| crystal | space group | theory | mean atomic volume [Å³/atom] | experimental value |
|---|---|---|---|---|
| PdSO4 (palladium sulfate) | C2/c, monoclinic | DFT (r2SCAN) | 14.2 | - |
| La2Al4O9 | Pbam, orthorhombic | DFT (r2SCAN) | 12.1 | - |
| PdGeF6 | R-3, rhombohedral | DFT (r2SCAN) | 12.5 | - |
| GdTa3O9 | C2/m, monoclinic | DFT (r2SCAN) | 11.7 | - |
| BaCO3 (barium carbonate) | R3m, rhombohedral | DFT (r2SCAN) | 15.0 | BaCO3 (Pnma): volume = 15.23 Å³/atom (298 K, diffraction) |
| MnGeO4 | Cmmm | r²SCAN+U | 9.3 | - |
| Ti2V4O9 | P-3c1, trigonal | r²SCAN+U | 10.3 | - |
| Ba3ScRhO6 | R-3c, rhombohedral | DFT (r2SCAN) | 15.4 | - |
| AgF (silver fluoride) | P63/mmc, hexagonal | DFT (r2SCAN) | 14.2 | AgF (Fm-3m): volume = 14.89 Å³/atom (diffraction) |
| Ba2CaAl2P4 | C2/m, monoclinic | r²SCAN+rVV10 | 24.8 | - |
| matlockite-type calcium hydride bromide | - | r²SCAN+rVV10 | 19.3 | volume = 19.62 Å³/atom (diffraction) |
| CsCeS2 | R-3m, rhombohedral | r²SCAN+rVV10 | 31.5 | - |
| Gd2O2Se (gadolinium oxyselenide) | P-3m1, trigonal | DFT (r2SCAN) | 18.0 | volume = 17.81 Å³/atom (diffraction) |
| RbAuBr2Cl2 | C2/c, monoclinic | r²SCAN+rVV10 | 29.8 | - |
| BaPd2S4 | P21/m | DFT (r2SCAN) | 22.5 | - |
| RbAu(SeO4)2 | C2/m, monoclinic | DFT (r2SCAN) | 15.8 | volume = 15.55 Å³/atom (diffraction) |